DFT results

With hybrid DFT (HSE06), we obtain for InSb2Se4Cl (C2/m) a calculated min. direct gap of 1.70 eV.
Calculations on KAsSe<sub>2</sub> (P-1, triclinic) with r2SCAN+rVV10 yield a calculated min. direct gap of 1.66 eV.
Calculations on K2PtSe2 (Immm) with hybrid DFT (HSE06) yield a calculated min. direct gap of 2.63 eV.
Calculations on Sc16O21 (P-1) with DFT (r2SCAN) yield a calculated min. direct gap of 0.48 eV.
With hybrid DFT (HSE06), we obtain for BiAlO3 (R3m) a calculated min. direct gap of 4.16 eV.
In the lab, ZrO2 (monoclinic, P21/c) shows a smallest direct gap of 5.3 eV (electron energy loss spectroscopy). Calculations on anatase-type ZrO<sub>2</sub> with hybrid DFT (HSE06) yield a calculated min. direct gap of 5.78 eV.
With DFT (r2SCAN), we obtain for Na<sub>2</sub>Sr<sub>2</sub>Ti<sub>4</sub>VSi<sub>2</sub>O<sub>16</sub>(PO<sub>4</sub>) (P1, triclinic) a calculated min. direct gap of 3.31 eV.
Calculations on K<sub>2</sub>CdZnSb<sub>2</sub> (Pmma, orthorhombic) with hybrid DFT (HSE06) yield a calculated min. direct gap of 1.01 eV.